We ran r2SCAN+U on La2NiMnO6 in P21/c and found that its average volume per atom is 11.7 A^3/atom. When LiMn$_{3}$O$_{4}$ in P-4m2 is calculated with r2SCAN, the average volume per atom is 9.7 A^3/atom. In experiments on BeNa2O4Si (Pca21), the volume is 10.51 Å³/atom (diffraction). When BeNa$_{2}$O$_{4}$Si in I-4 is calculated with r2SCAN, the average volume per atom is 10.5 A^3/atom. We ran r2SCAN on Ba$_{2}$NiO$_{6}$Tc in P6$_{3}$mc and found that its average volume per atom is 13.4 A^3/atom. We ran r2SCAN+rVV10 on Ca3Bi2 in P-3m1 and found that its average volume per atom is 35.0 A^3/atom. When BaNi2As4 in I4/mmm is calculated with r2SCAN, the average volume per atom is 21.1 A^3/atom. We ran r2SCAN on AlLuNi$_{4}$ in Cmmm and found that its average volume per atom is 13.4 A^3/atom. We ran r2SCAN on Na$_{3}$Pd$_{6}$Tl$_{2}$ in Pmm2 and found that its average volume per atom is 23.4 A^3/atom.